{"compound": "brucite (magnesium dihydroxide)", "method": "HSE06", "cell volume per atom [Å³/atom]": 8.3, "measured": "volume = 8.15 Å³/atom (diffraction)"}
{"compound": "Cu3Au-type HfRh3", "method": "r²SCAN+D3", "cell volume per atom [Å³/atom]": 14.8, "measured": "volume = 14.96 Å³/atom (diffraction)"}